Calculated properties

| crystal | space group | theory | remark | result | lab value |
|---|---|---|---|---|---|
| NbWSi4 | Cmmm | GGA-PBE | doubtful: it includes the strain energy of another functional's geometry | formation energy -0.41 eV per atom | - |
| half-Heusler PtYSb | - | PET-OMAD-S (machine-learned potential) | - | cell volume per atom 23.2 A^3/atom | volume = 23.05 Å³/atom (diffraction) |
| cubic OsSe2 | Pa-3, #205 | GGA-PBE | doubtful | density of states within about 0.4 eV of the Fermi energy 0.085 states/eV per atom | - |
| tetragonal AlRhRuW | P4mm, #99 | GGA-PBEsol | - | lowest zone-center optical phonon frequency (negative if imaginary) 137.9 cm-1 | - |